formula  symmetry  case  method  remark  result  observed
MgLa2Cu3Zn4  P-4m2, tetragonal  neutral copper vacancy (VCu) (5-fold site), 30-atom simulation cell, with respect to the elemental phases  r2SCAN meta-GGA  -  defect formation energy 0.63 eV  -
Cs2NaTiF6  Fm-3m  -  r2SCAN meta-GGA  -  volume 16.8 Å³/atom  Cs2NaTiF6 (P-3m1): volume 17.47 Å³/atom (diffraction)
Zr2AgAl  I4/mmm, tetragonal  -  vdW-DF2  doubtful: it includes the strain energy of another functional's geometry  energy of formation -0.17 eV/atom  -
KMgSbCl6  P312  (11-20) surface, 6.7 Å film  HSE06 hybrid DFT  -  surface energy 0.09 J/m2  -
Mg2La3Au3Sn(010) slab  Amm2, orthorhombic  thickness t = 13.1 Å  r2SCAN meta-GGA  -  mean distance to the nearest neighbour 2.955 Å; distance between the film's outermost nuclei 11.48 Å; shortest distance between two atoms 2.798 Å  -
Nb8CuNi3Al12  R-3m, rhombohedral  -  SOGGA  doubtful: it includes the strain energy of another functional's geometry  energy of formation -0.48 eV/atom  -
Mg4Zr5  I4/mmm, tetragonal  -  r2SCAN meta-GGA  -  calculated band gap 0.00 eV  -
Ba3FeSn2O9  P-3m1, trigonal  neutral oxygen interstitial (O_i), 30-atom supercell  DFT (PBEsol)  -  density of states within about 0.4 eV of the Fermi level 0.117 states/eV per atom; spin polarisation near the Fermi level -16.26 %; net spin moment of the cell 8 μB; largest spin moment on one atom 3.005 μB  -
CrPd14Te  P4/mmm, tetragonal  -  DFT (PBEsol)  -  density of states within about 0.4 eV of the Fermi level 1.240 states/eV per atom; spin polarisation near the Fermi level 17.74 %; largest spin moment on one atom 2.949 μB  -
MnSbTe(001) slab  P21/c, monoclinic  thickness t = 8.9 Å  PET-OMat-S (machine-learned potential)  -  surface energy 0.50 J/m2  -
W3Mo4  I4/mmm, tetragonal  neutral tungsten vacancy (VW) (next to 4 Mo and 4 W), 35-atom supercell  r2SCAN meta-GGA  -  density of states within about 0.4 eV of the Fermi level 0.535 states/eV per atom  -
NiHgF6  R-3, rhombohedral  mercury-site gallium (GaHg), site fraction 1/4  PBEsol+SOC  -  calculated gap between filled and empty levels 0.000 eV  -